Simulation summary

When RuZrNbN2 (R3m) (-1% uniaxial strain along [0001]) is calculated with optB86b-vdW, the DOS within ~0.2 eV of EF is 0.581 states/eV per atom.
We ran hybrid DFT (HSE06) on SrAg2SnS3Se (P1) and found that its calculated bandgap is 1.11 eV.
When Y6SiGe5 (C2) is calculated with GAM, the formation energy per atom is -0.62 eV/atom.
We ran DFT (r2SCAN) on Ti2CoAu (P4/mmm) and found that its formation energy per atom is -0.37 eV/atom.
We ran DFT-PBEsol on V3WGe8 (Immm) and found that its V/N is 14.5 A^3/atom.
When CaSnAs2O8 (C2/m) is calculated with DFT (r2SCAN), the formation energy per atom is -1.91 eV/atom.
When MnFe6Ge6 (P6/mmm) (uniaxial strain ε = -2% along [11-20]) is calculated with DFT-PBEsol, the V/N is 12.7 A^3/atom.
When MoCo7 (Pmmm) is calculated with GAM, the net spin moment is 1.47 μB/atom.
When Ti4AuHgC2 (P-6m2) is calculated with DFT (r2SCAN), the ρ is 8.887 g/cm³, the mean nearest-neighbour (NN) spacing is 2.320 Å, the a-axis lattice constant is 3.093 Å, the cell parameter along the c axis is 13.83 Å and the average of the 3 shortest interatomic distances from the Ti site is 2.124 Å.
When LaMnTiSi2 (I-4m2) is calculated with DFT-PBEsol, the ρ is 5.539 g/cm³, the mean nearest-neighbour (NN) spacing is 2.626 Å, the a-axis lattice constant is 4.026 Å, the cell parameter along the c axis is 11.02 Å and the average of the 5 shortest interatomic distances from the Si site is 2.509 Å.
When B2Al3As4Sb (Imm2) is calculated with DFT (r2SCAN), the isotropic aggregate VS is 3.573 km/s and the ΘD (elastic) is 433.2 K.
We ran HSE06+D3(BJ) on C22H10Cl4N2 (P-1) (4 GPa) and found that its calculated direct gap Eg,dir is 1.998 eV.
We ran DFT (r2SCAN) on Mo8Ni (I4/mmm) and found that its V/N is 15.2 A^3/atom.
When Eu4PdCuZn2 (P-6m2) is calculated with r2SCAN+D3(BJ), the lowest ω_opt(Γ) (< 0 if imaginary) is 24.97 1/cm.
We ran DFT-PBEsol on CuV3O8 (C2/m) ((010) in-plane biaxial strain of -0.5%) (remark: doubtful) and found that its V/N is 12.4 A^3/atom.
Measurements on unstrained C8H10N2O6 (P1) find a volume of 9.63 Å³/atom (293 K, diffraction). We ran PET-MAD-S 1.6+D3(BJ) (machine-learned potential) on C8H10N2O6 (P1) (uniaxial strain ε = -2.4% along [100]) and found that its V/N is 9.0 A^3/atom.
When Y3Co2Si3 (C2/m) is calculated with DFT (r2SCAN), the V/N is 18.9 A^3/atom.
When Na2AlGaSSe3 (P1) (same cell size and shape as Cu2AlGaSSe3) is calculated with hybrid DFT (HSE06), the mean nearest-neighbour (NN) spacing is 2.358 Å and the average of the 4 shortest interatomic distances from the Na site is 2.698 Å.
When AgAlSnO4 (I-4) is calculated with MACE-MPA-0 (machine-learned potential), the B0 is 43 GPa.
When VZnGa2 (I-4m2) (uniaxial strain ε = -1.2% along [001]) is calculated with DFT-PBEsol, the DOS within ~0.2 eV of EF is 0.522 states/eV per atom, the mean Fermi speed is 3.490 10⁵ m/s, the strain energy per atom is 1.429 meV/atom and the stress along the uniaxial loading direction (positive for tension) is -2.563 GPa.
When Ni8Zr5Ti3 (I4/mmm) is calculated with DFT (r2SCAN), the a-axis lattice constant is 6.309 Å, the cell parameter along the c axis is 12.21 Å, the ρ is 7.305 g/cm³, the mean nearest-neighbour (NN) spacing is 2.638 Å, the d_min(Zr–first shell) is 2.597 Å and the maximum distance from Zr to its first-shell neighbors is 3.154 Å.
We ran PBEsol+DMFT on MnPdSeS3 (Cm) and found that its largest local d moment surviving at long times in the paramagnet is 3.155 μB and its instantaneous d-shell moment (maximum over sites) is 3.401 μB.
We ran optPBE-vdW on Sc7Pd2Te2 (Imm2) (remark: doubtful: it includes the strain energy of another functional's geometry) and found that its formation energy per atom is -0.77 eV/atom.
We ran PET-MAD-S 1.6 (machine-learned potential) on BaRh2Sn (P63/mmc) ((10-10) in-plane biaxial strain of -2%) and found that its strain energy per atom is 5.209 meV/atom and its ⟨σ∥⟩ (tension positive) is -1.762 GPa.